{"compound": "H2NiO2", "space_group": "P-3m1", "system": "at 1 GPa", "method": "LDA+U", "net magnetic moment μ [μB per atom]": 0.40}
{"compound": "κ-carbide Co3AlC", "system": "constrained to the Co3ZnC lattice", "method": "GGA-PBEsol", "net magnetic moment μ [μB per atom]": 0.00}
{"compound": "monoclinic CdMnSe2", "space_group": "C2/m", "system": "(010) in-plane biaxial strain of +1%", "method": "GGA-PBE", "net magnetic moment μ [μB per atom]": 0.00}
{"compound": "hexagonal CoCu", "space_group": "P63/mmc", "method": "r2SCAN+rVV10", "net magnetic moment μ [μB per atom]": 0.91}
{"compound": "rhombohedral FePt (iron platinum)", "space_group": "R-3m", "system": "ferromagnetic (10-11) planes stacked antiferromagnetically", "method": "GGA-PBEsol", "net magnetic moment μ [μB per atom]": 0.00, "experiment": "FePt (P4/mmm): saturation moment per atom 1.7 μB (magnetization)"}
{"compound": "cubic double perovskite La2CoFeO6", "method": "GGA-PBEsol", "net magnetic moment μ [μB per atom]": 0.50}
{"compound": "fcc nickel", "method": "GGA-PBEsol", "net magnetic moment μ [μB per atom]": 0.63, "experiment": "saturation moment per atom 0.6 μB (bulk)"}
{"compound": "monoclinic NiFe", "space_group": "C2/m", "system": "(001) in-plane biaxial strain of -0.75%", "method": "DFT-LDA", "net magnetic moment μ [μB per atom]": 1.62, "experiment": "unstrained Fe0.5Ni0.5 (alloy, Fm-3m): saturation moment per atom 1.65 μB (magnetisation)"}
{"compound": "LiMnC2O6", "space_group": "R32", "method": "PBE+D2", "net magnetic moment μ [μB per atom]": 0.40}
{"compound": "trigonal Mn2NCl", "space_group": "P3m1", "system": "ferromagnetic (11-20) planes stacked antiferromagnetically", "method": "revTPSS", "net magnetic moment μ [μB per atom]": 0.00}
{"compound": "Mn3WP2As2", "space_group": "Pm", "system": "+3.6% biaxial strain in the (001) plane, other dimensions held", "method": "DFT-LDA", "net magnetic moment μ [μB per atom]": 0.71}
{"compound": "monoclinic TlCrMn2O6", "space_group": "P21/c", "method": "PBE+U", "net magnetic moment μ [μB per atom]": 1.10}
{"compound": "cubic CuSO4 (copper(II) sulfate)", "space_group": "F-43m", "method": "r2SCAN meta-GGA", "net magnetic moment μ [μB per atom]": 0.17}
{"compound": "Sr2HfFeO6", "space_group": "Fm-3m", "method": "HSE06 hybrid DFT", "net magnetic moment μ [μB per atom]": 0.20}
{"compound": "hexagonal RhCo", "space_group": "P-6m2", "system": "(0001) in-plane biaxial strain of +2%", "method": "MS2", "net magnetic moment μ [μB per atom]": 1.37}
{"compound": "trigonal InVCSn", "space_group": "P3m1", "system": "P = 0.5 GPa", "method": "GGA-PBEsol", "net magnetic moment μ [μB per atom]": 0.12}